Computed values

crystal, space group, system, experiment, functional, remark, result
rutile SnO2, P42/mnm, -, "highest zone-centre phonon = 779.2 cm⁻¹ (rutile, powder, Raman)", B3LYP, without LO-TO splitting, top optical phonon 748 cm⁻¹
Ag11KO16V4, Pbca, -, -, PBE+U, -, energy of formation -1.31 eV per atom
AlCTi2 MAX phase, P63/mmc, -, "longitudinal speed of sound = 8.59 km/s (polycrystal, resonant ultrasound spectroscopy), transverse speed of sound = 5.423 km/s (polycrystal, resonant ultrasound spectroscopy), Debye temperature = 741 K (polycrystal, from elastic constants, resonant ultrasound spectroscopy)", GGA-PBEsol, -, longitudinal speed of sound 8.63 km/s; transverse speed of sound 5.41 km/s; Debye temperature 742 K
BaIn2O4, P21/c, -, -, r²SCAN, -, energy of formation -2.13 eV per atom
HgIn2Te4, I-42m, -, "a = 6.186, c = 12.37 Å (defect stannite)", PBE+D3, -, lattice constant a 6.200 Å; lattice constant c 12.558 Å
2H-aluminum nitride, -, -, "zone-centre LO phonon = 912 cm⁻¹ (hexagonal, single crystal, E1, infrared spectroscopy)", DFT-LDA, the highest of several in any direction, LO phonon at Γ 916 cm⁻¹
half-Heusler titanium cobalt antimonide, F-43m, -, -, PBE0, -, spin moment of Ti 0.00 μB; spin moment of Co 0.00 μB
Mn2Al3Si3O11(OH)3, P21/m, -, -, "PBEsol, Reuss's bound at 300 K, on the crystal relaxed again in that", -, bulk modulus 131 GPa
CsCl-type thallium(I) bromide, Pm-3m, at the r2SCAN+rVV10 geometry, "smallest direct gap = 3.02 eV (CsCl structure, 4.2 K, X6+ to X6-)", LC-ωPBE, -, theoretical least direct gap 6.65 eV
F12H24N6O12S3Sb4, P3, -, -, PBE0, it relaxed far from the starting structure, theoretical least direct gap 6.32 eV
scheelite calcium tungstate, -, -, "longitudinal speed of sound = 4.616 km/s (tetragonal, 293 K, Hill average of single-crystal elastic constants), transverse speed of sound = 2.472 km/s (tetragonal, 293 K, Hill average of measured adiabatic single-crystal elastic constants), Debye temperature = 349.5 K (tetragonal, 293 K, from elastic constants, Hill average of measured adiabatic single-crystal elastic constants)", BLYP, -, longitudinal speed of sound 4.40 km/s; transverse speed of sound 2.34 km/s; Debye temperature 322 K
orthorhombic tin monoselenide, Pnma, at the r2SCAN+rVV10 geometry, "band gap = 0.9 eV (Pnma, indirect)", PBE0, -, theoretical band gap 1.60 eV
AlB2-type terbium diboride, -, -, "a = 3.29, c = 3.878 Å (AlB2 type)", revPBE, -, lattice constant a 3.321 Å; lattice constant c 3.922 Å
AsISe, P21/c, -, volume = 30.09 Å³/atom (diffraction), DFT-LDA, -, volume 26.9 Å³ per atom
NbFeSb, F-43m, -, -, r2SCAN+D3, -, elastic constant C33 355 GPa; elastic constant C44 74.9 GPa; elastic constant C66 74.9 GPa
ZrIr, Pm-3m, -, volume = 18.26 Å³/atom (diffraction), PBE+D3, -, volume 17.5 Å³ per atom